First-principles data

iridium aluminum germanide (Ir5Al4Ge) [P4/mmm] was studied in HSE06, where its volume per atom equals 14 Å3/atom. Within PBE0, Sr2SbBr [R-3m] is found to have a calculated direct gap Eg,dir of 2.217 eV. FeAsTe [P2_1/c] was studied in N12, where its E_f equals -0.4 eV atom⁻¹. Ca2PdZn2 intermetallic [Immm] was studied in PBEsol, where its compression modulus equals 54 GPa. Hf4AuC2S [P-6m2] was studied in optB88-vdW, where its volume per atom equals 16 Å3/atom. Within r²SCAN, magnesium nickel antimonide (MgNi2Sb) [Immm] is found to have a volume per atom of 14 Å3/atom. When MgNi2Sb (Fm-3m) is measured, the volume is 13.84 Å³/atom (diffraction). Within HSE06, ScNb2Zn6 intermetallic [P6/mmm] is found to have a density of states N(E) averaged over approximately EF ± 0.2 eV of 0.443 states/eV per atom. CsCl-type LiPd [Pm-3m] (biaxial ε∥ = +1%, (111) plane) was studied in PBEsol, where its density of states N(E) averaged over approximately EF ± 0.2 eV equals 0.356 states/eV per atom, its average Fermi velocity equals 7.545 10⁵ m/s, its elastic strain energy equals 1.223 meV/atom and its average in-plane normal stress (+ tensile, − compressive) equals 1.598 GPa. LaPtBN [P4/nmm] was studied in PBEsol, where its stiffness matrix element C33 equals 362.4 GPa, its stiffness matrix element C44 equals 75.78 GPa, its ν_VRH equals 0.296, its isotropic aggregate VP equals 5.346 km s⁻¹, its transverse acoustic velocity vT in polycrystalline form equals 2.877 km s⁻¹ and its Debye characteristic temperature from elastic data equals 395.6 K. Co4N [Pm-3m] (+2% uniaxial strain along [111]) was studied in WC, where its density of states N(E) averaged over approximately EF ± 0.2 eV equals 1.354 states/eV per atom, its spin polarization around the Fermi energy equals -79.58 % and its largest local spin magnetic moment μ_spin equals 1.914 Bohr magnetons. Measurements on Co4N (Pm-3m) find an ordered moment of 1.43 μB (film, for Co, 300 K, XMCD). silver cadmium aluminum telluride (AgCdAlTe3) [Cm] was studied in PBEsol, where its minimum optical phonon frequency ω_min at the Γ point (imaginary modes negative) equals 29.07 cm^-1. Within HSE06, Cs3Au2Cl2Br3 [I4/mmm] is found to have a calculated energy gap of 2.4 eV.